At the PBE+U level, MnCr4O10 [No. 12] shows a volume of 13.3 A^3/atom.
In experiments on Na2O (Fm-3m), the volume is 14.25 Å³/atom (diffraction). At the PBE level, Na2O [No. 224] shows a volume of 21.8 A^3/atom.
Experiment gives unstrained TiSrO3 (Pm-3m) a volume of 11.91 Å³/atom (diffraction). At the r²SCAN+D3(BJ) level, cubic TiSrO3 ((001) biaxial strain, ε = +1.5%) shows a volume of 12.1 A^3/atom.
At the r2SCAN level, half-Heusler PtScSb shows a volume of 21.4 A^3/atom.
Experiment gives ZrO2 (P42/nmc) a volume of 11.16 Å³/atom (diffraction). According to PBE, ZrO2 [No. 137] has a volume of 11.5 A^3/atom.
In the lab, TaC (Fm-3m) shows a volume of 11.04 Å³/atom (diffraction). According to optB86b-vdW, TaC [No. 194] has a volume of 13.1 A^3/atom.
According to PET-OMat-S (machine-learned potential), LaSi2 [No. 213] has a volume of 22.2 A^3/atom.
According to PET-OMAD-S (machine-learned potential), TiVSi4 [F222] has a volume of 13.1 A^3/atom.
When BaGe (Cmcm) is measured, the volume is 32.45 Å³/atom (diffraction). According to revPBE, BaGe [Cmcm] has a volume of 35.1 A^3/atom.
At the PBEsol level, Zn4Ga2O7 [P63/mmc] shows a volume of 11.2 A^3/atom.
Experiment gives unstrained NiCrAs (P-62m) a volume of 13.09 Å³/atom (diffraction). At the PBEsol level, NiCrAs [No. 189] ((0001) biaxial strain, ε = -1.2%) shows a volume of 12.7 A^3/atom.
According to r2SCAN, In3GaP4 [Cmmm] has a volume of 19.8 A^3/atom.
In the lab, GaAs (F-43m) shows a volume of 22.59 Å³/atom (diffraction). According to PBEsol, zinc-blende GaAs [F-43m] has a volume of 23.2 A^3/atom.
At the SevenNet-l3i5 (machine-learned potential) level, Hf2V2GeSi [P4mm] shows a volume of 16.3 A^3/atom.
According to SevenNet-l3i5 (machine-learned potential), PtPd2 [Fmmm] has a volume of 15.5 A^3/atom.
According to rev-vdW-DF2, Pd3Rb2Se4 [No. 70] has a volume of 27.1 A^3/atom.